Crystal & Symmetry & Case & experiment & Theory & Result \\
\hline
rhombohedral Sc$_4$CdP$_4$S & R3m & - & - & GGA-PBEsol & ΔH$_f$ -0.9 eV atom⁻¹ \\
cubic ordered Ba$_{0.25}$Sr$_{0.75}$O & Pm$\bar{3}$m & +1% biaxial strain in the (001) plane & - & HISS & theoretical smallest direct gap 4.487 eV; ΔE vs. the undeformed cell 2.071 meV atom⁻¹; mean in-plane stress (negative in compression) 1.791 GPa \\
Bi2SiO5 & Cmc21 & - & a = 15.19, c = 5.314 Å (on the paper's own axes) & GGA-PBEsol & a-axis length 15.17 Å; b 5.481 Å; unit cell dimension c 5.327 Å; mass density 7.888 g cm⁻³; average nearest-neighbor distance ⟨d$_{NN}$⟩ 1.904 Å \\
In2Al3N5 & R-3m & at 7.5 GPa & - & GGA-PBEsol & volume per atom 10 Å^3/atom \\